{"compound": "CsPbCO₃F", "space_group": "P6̄m2", "system": "+1.5% biaxial strain in the (0001) plane, other dimensions held", "measured": "unstrained CsPbCO3F (P-6m2): highest zone-centre phonon = 1407 cm⁻¹ (vibrational spectroscopy)", "method": "PBEsol+SOC", "remark": "without LO-TO splitting", "highest Γ-point phonon frequency [cm^-1]": 1396}
{"compound": "Sr2LaTaO6", "space_group": "C2/m", "method": "HSE06", "mean Sr-site bond distance (CN = 5) [Å]": 2.569}
{"compound": "LaLuCu2O2Se2", "space_group": "P4mm", "method": "r2SCAN+D3(BJ)-ATM", "remark": "without LO-TO splitting", "highest Γ-point phonon frequency [cm^-1]": 498}
{"compound": "Mg₂CdSe₂Te", "space_group": "Cmc2₁", "system": "-1% uniaxial strain along [100]", "method": "WC", "volume [Å3/atom]": 29.2}